When AgLi2Sb in F-43m, #216 is calculated with r2SCAN meta-GGA, the E_form is -0.51 eV per atom.
When Mn5O8 in C2/m is calculated with r2SCAN+U, the net magnetization is 0.00 μB/atom.
We ran r2SCAN+rVV10 on the (010) surface of Cd2ZnTe2Se in Cmc21 and found that its surface energy per unit area is 0.38 J m⁻².
When CdMgO2 in R-3m, #166 is calculated with AFQMC on cohesion (with the RPA's size correction), the AFQMC cohesive energy is 4.13 eV per atom and the fraction of the cohesive energy due to electron correlation is 40.2 %.
We ran HSE06 hybrid DFT on O8Ta2Zn3 in C2/c, #15 and found that its calculated E_g^dir is 5.46 eV. In the lab, it shows a band gap of 4.5 eV (powder, UV-Vis diffuse reflectance).
When As2S4Sr in P1, #1 is calculated with AFQMC on cohesion (with the RPA's size correction), the AFQMC cohesive energy is 3.59 eV per atom and the fraction of the cohesive energy due to electron correlation is 51 %.
When GeSbSe in C2/m is calculated with r2SCAN+rVV10, the net magnetization is 0.00 μB/atom.
When Cs2HgSiTe4 in I-42m is calculated with derived from DFT (r2SCAN), the r2SCAN mean-field band gap underlying one-shot GW is 1.21 eV.
When MgTe in F-43m is calculated with the RPA on a second structure type (on r2SCAN's orbitals), the RPA relative energy of the rock-salt structure is 49 meV atom⁻¹.
When C2TiZr2(010) in C2/m, #12 is calculated with r2SCAN meta-GGA, the workfunction is 3.58 eV.
When orthorhombic barium chloride in Pnma, #62 is calculated with r2SCAN meta-GGA, the ρ is 3.89 g cm⁻³, the formation energy with respect to competing phases is -2876 meV atom⁻¹ and the cohesive energy of the solid is 4.49 eV per atom. In the lab, it shows a density of 3.86 g/cm³ (orthorhombic, 298 K) and a cohesive energy of 312.1 kcal/mol (298 K).
We ran HSE06 hybrid DFT on BaZrTe3 in Pnma and found that its calculated E_g^dir is 0.34 eV.
We ran r2SCAN meta-GGA on BaCaNi3Ge2 in Pmma and found that its net magnetization is 0.00 μB/atom.
When BHf3N2 in Immm, #71 is calculated with r2SCAN meta-GGA, the net magnetization is 0.00 μB/atom.
We ran r2SCAN+rVV10 on Li2AcIn in Fm-3m and found that its atomic volume is 24.4 A^3/atom.
When strontianite (strontium carbonate) in Pnma, #62 is calculated with the RPA on formation and cohesion (on r2SCAN's orbitals), the cohesive energy in the random-phase approximation is 5.67 eV per atom and the formation energy from exact exchange plus RPA correlation (EXX+RPA) is -2.47 eV per atom. As measured, it has a formation enthalpy of -1220.1 kJ/mol, or -2.5291 eV/atom (298 K).
When La3N2Sb in P21/m, #11 is calculated with r2SCAN+rVV10, the net magnetization is 0.00 μB/atom.
When Te3TiZr in P21/m, #11 is calculated with r2SCAN meta-GGA, the calculated energy band gap is 0.00 eV.
We ran r2SCAN meta-GGA on Al9Fe2 in P21/c, #14 and found that its E_form is -0.14 eV per atom.
When IrO4Sc in P2/c, #13 is calculated with r2SCAN meta-GGA, the K_0 is 194 GPa.
When Cu2Li3O4 in C2/m, #12 is calculated with PBEsol+DMFT at 600 K, paramagnetic, the DMFT mass renormalization is 2.24, the Sommerfeld parameter γ per f.u. in dynamical mean-field theory (DMFT) is 31.0 mJ/(mol K²), the instantaneous local moment from dynamical mean-field theory is 0.879 μB, the long-time μ_loc (DMFT) is 0.42 μB and the DMFT-calculated electronic gap of the paramagnet is 0.0 eV.
When O8SrV3 in C2/m, #12 is calculated with r2SCAN+U, the K_0 is 60 GPa.
When Co2FeY2 in Cmce, #64 is calculated with r2SCAN meta-GGA, the ρ is 6.45 g cm⁻³, the formation energy with respect to competing phases is 79 meV atom⁻¹, the cohesive energy of the solid is 4.53 eV per atom and the electronic density of states at the Fermi level N(E_F) is 0.67 per eV per atom.
When H6LaMgNa in P3, #143 is calculated with r2SCAN meta-GGA, the K_0 is 41 GPa.